First-principles data

CdI2-type tin diselenide; PBE+D3(BJ); C33: 31.31 GPa; C44: 10.91 GPa; Poisson's ratio (Voigt–Reuss–Hill average): 0.261
AlSb (aluminum antimonide), [111] axis strained uniaxially by -2%; DFT-PBE; cell volume per atom: 30 A^3/atom; vs experimental value: unstrained AlSb (F-43m): volume 28.86 Å³/atom (diffraction)
BaCoF4 (Cmc21), +1% biaxial strain in the (001) plane; MACE-MPA-0 (machine-learned potential); E_strain: 0.669 meV/atom; direction-averaged in-plane stress σip (positive for tension): 0.656 GPa
Nb5Si3 (P63/mcm), at 8 GPa; DFT-PBE; density of states within about 0.4 eV of the Fermi energy: 0.680 states/eV per atom